Computed values

Task: estimate the HSE06, corrected for spin-orbit coupling result for LaPdBi (F-43m).
Answer: calculated bandgap energy 0.23 eV
As measured, it has a band gap of 0.05 eV (polycrystal, thermal activation of resistivity above room temperature).

Task: estimate the HSE06 result for CsBiGeS4 (P2_1/c) (r2SCAN+rVV10 optimized structure).
Answer: calculated minimum direct energy gap 2.76 eV

Task: estimate the vdW-DF3-opt2 result for body-centered cubic vanadium metal.
Answer: C33 281 GPa, C44 14.9 GPa and C66 14.9 GPa
Experiment gives V (Im-3m) a C44 of 42.6 GPa (single crystal).

Q: What does HSE06 give for Dy4GaSbS9 (Aea2)?
A: The E_form is -1.73 eV atom⁻¹.

Q: What does r2SCAN+rVV10 give for aluminium nitride (AlN) (remark: without LO-TO splitting)?
A: The highest phonon wavenumber at q = 0 (without LO–TO splitting) is 742 cm⁻¹.
Measurements on AlN (F-43m) find a highest zone-centre phonon of 646 cm⁻¹ (film, infrared spectroscopic ellipsometry).

Task: estimate the LDA result for C15 ScAl2.
Answer: E_form -0.51 eV atom⁻¹
Experiment gives it a formation enthalpy of -141.6 kJ/mol (reaction calorimetry).

Q: What does B3LYP give for BaTiSi3O9 (P-6c2)?
A: The isotropic shear modulus is 61.6 GPa, the isotropic Young's modulus is 157 GPa, the isotropic Poisson ratio ν is 0.272, the C11 is 190 GPa, the C12 is 63.8 GPa and the C13 is 77.4 GPa.

Q: What does BEEF-vdW give for tetragonal TlInSe2 (I4/mcm)?
A: The C33 is 66.3 GPa, the C44 is 9.1 GPa and the C66 is 8.6 GPa.
Experiment gives it a C33 of 83.54 GPa (single crystal, ultrasonic pulse-echo overlap), a C44 of 11.88 GPa (single crystal, ultrasonic pulse-echo overlap) and a C66 of 11.24 GPa (single crystal, ultrasonic pulse-echo overlap).

Task: estimate the vdW-DF3-opt2 result for manganese sulphate (MnSO4) (Cmcm).
Answer: lattice parameter along the a axis 5.316 Å, unit-cell edge length b 8.033 Å and c lattice constant 6.727 Å
Measurements on it find a = 5.267, b = 8.046, c = 6.848 Å (diffraction, on the paper's own axes).

Task: estimate the PBEsol result for KAg2SbS4 (I-42m).
Answer: volume per atom 24.7 Å3/atom
When it is measured, the volume is 25.01 Å³/atom (diffraction).

Q: What does HSE06 give for potassium iodide (KI) (Fm-3m) (remark: of the electrons alone, at long wavelengths)?
A: The n is 1.63 and the birefringence is 0.000.
Measurements on it find a refractive index of 1.6666 (B1, at 589 nm).

Task: estimate the revTPSS result for Y2Mo4O15 (P2_1/c).
Answer: volume per atom 16.3 Å3/atom
Measurements on Y2Mo4O15 (P21/c) find a volume of 15.79 Å³/atom (293 K, diffraction).

Q: What does r2SCAN-L give for Ruddlesden-Popper Ba3Zr2S7 (P4_2/mnm)?
A: The volume per atom is 26.7 Å3/atom.
As measured, Ba3Zr2S7 (P42/mnm) has a volume of 26.32 Å³/atom (153 K, diffraction).

Q: What does PBE give for NaCl-type lanthanum monotelluride?
A: The lattice parameter along the a axis is 6.487 Å.
In the lab, LaTe (Fm-3m) shows a = 6.409 Å (diffraction).

Q: What does optB86b-vdW give for CsYHgSe3 (Cmcm)?
A: The volume per atom is 30.8 Å3/atom.
Experimentally, it has a volume of 30.65 Å³/atom (153 K, diffraction).

Q: What does LAK give for orthorhombic Ni4B3?
A: The volume per atom is 8.5 Å3/atom.
When Ni4B3 (Pnma) is measured, the volume is 8.36 Å³/atom (diffraction).

Q: What does r2SCAN+D3 give for rock salt strontium sulphide (Fm-3m) (remark: without LO-TO splitting)?
A: The highest phonon wavenumber at q = 0 (without LO–TO splitting) is 191 cm⁻¹.
Measurements on SrS (Fm-3m) find a zone-centre TO phonon of 185 cm⁻¹.

Q: What does r²SCAN give for chalcopyrite AgAlS2 (I-42d)?
A: The cohesive energy (Ec) is 4.00 eV atom⁻¹.

Task: estimate the HSE06+D3 result for BaNd2CuO5 (P4/mbm).
Answer: E_form -2.80 eV atom⁻¹

Task: estimate the PBE0 result for Na2B8O13 (P21/c).
Answer: lattice parameter along the a axis 8.541 Å, unit-cell edge length b 17.915 Å, c lattice constant 6.561 Å and unit cell parameter beta 94.51 °

Q: What does PBEsol give for rhombohedral samarium metal?
A: The longitudinal sound speed cl is 3.03 km/s, the transverse sound velocity vt is 1.76 km/s and the characteristic Debye temperature Θ is 183 K.
When it is measured, the longitudinal speed of sound is 2.89 km/s, the transverse speed of sound is 1.618 km/s (293 K) and the Debye temperature is 169 K (α, 0 K, from elastic constants).

Q: What does MS2 give for defect chalcopyrite mercury selenogallate?
A: The volume per atom is 25.9 Å3/atom.

Q: What does RPBE give for CaC2-type gadolinium dicarbide?
A: The volume per atom is 15.0 Å3/atom.

Task: estimate the GLLB-SC result for spinel zinc gallium oxide (r2SCAN-optimized structure).
Answer: calculated minimum direct energy gap 4.87 eV